r2SCAN meta-GGA predicts that ordered Sn0.25Si0.25Ge0.5 (space group P3m1, #156) (at p = 3 GPa) has a V/N of 23.9 Å³/atom.
rVV10 predicts that MgCu2SnSe3Te (space group Cm) has a V/N of 26.6 Å³/atom.
HSE06 hybrid DFT predicts that Al6Sc2Y (space group P6/mmm, #191) has a V/N of 19.2 Å³/atom.
r2SCAN meta-GGA gives Y3C (space group Immm) a V/N of 25.9 Å³/atom.
r2SCAN meta-GGA predicts that Al3As4In3N2 (space group P3m1, #156) has a V/N of 21.0 Å³/atom.
r2SCAN meta-GGA predicts that AlAs3GaIn (space group Imm2, #44) has a V/N of 24.6 Å³/atom.
PET-OMat-S (machine-learned potential) predicts that AlB2N2P (space group I-4m2) (at 5 GPa) has a V/N of 9.2 Å³/atom.
HSE06 hybrid DFT predicts that TiGe2 (space group I4/mmm) has a V/N of 15.9 Å³/atom. When TiGe2 (Fddd) is measured, the volume is 15.97 Å³/atom (diffraction).